{"compound": "stibnite antimony sulfide", "lab value": "refractive index = 4.49 (stibnite, single crystal, at 589 nm, smaller of two measured principal indices), size of the birefringence = 0.37 (stibnite, single crystal, at 431 nm, difference of two measured principal indices)", "method": "PBEsol", "remark": "of the electrons alone, at long wavelengths", "RI": 3.86, "Δn": 0.916}
{"compound": "ZnMoO4", "space_group": "P-1", "method": "PBE+D3", "remark": "D3 may have made this false; of the electrons alone, at long wavelengths", "RI": 1.93, "Δn": 0.0700}
{"compound": "rock salt vanadium nitride", "space_group": "Fm-3m", "lab value": "shear modulus = 159 GPa (isotropic average), Young's modulus = 357 GPa (NaCl type); VN (Fm-3m): Poisson's ratio = 0.256 (film, VRH average of measured elastic constants); VN (cubic, Fm-3m): C11 = 530 GPa (epitaxial single-crystal film on MgO(001), 1.2 um thick, SAW velocity directional variation), C12 = 142 GPa (epitaxial single-crystal film on MgO(001), 2.6 um thick, SAW velocity directional variation)", "method": "PBE+D3", "aggregate shear modulus [GPa]": 169, "Young's modulus (isotropic average) [GPa]": 434, "polycrystalline Poisson's ratio ν": 0.286, "elastic stiffness constant C11 [GPa]": 676, "elastic stiffness constant C12 [GPa]": 168, "elastic stiffness constant C13 [GPa]": 168}
{"compound": "dolomite calcium magnesium carbonate", "method": "vdW-DF3-opt2", "computed minimum direct band gap [eV]": 5.47}
{"compound": "tetragonal PtHg2", "space_group": "P4/mmm", "lab value": "Debye temperature = 167 K (tetragonal, from two-phase Hg63Pt37 sample, Mössbauer recoil-free fraction)", "method": "PBE+D3", "sound velocity, longitudinal [km s⁻¹]": 3.07, "shear sound velocity [km s⁻¹]": 1.43, "Debye temperature [K]": 167}
{"compound": "alpha-VIr", "space_group": "Cmmm", "method": "r2SCAN+rVV10", "atomisation energy per atom [eV atom⁻¹]": 6.86}
{"compound": "YB4", "space_group": "P4/mbm", "lab value": "formation enthalpy = -261.7 kJ/mol, or -0.5425 eV/atom (UB4 type, 298 K, reaction calorimetry with Pt)", "method": "BLYP", "ΔHf [eV atom⁻¹]": -0.59}
{"compound": "CsCl-type CsAu", "space_group": "Pm-3m", "method": "revTPSS", "computed minimum direct band gap [eV]": 1.45}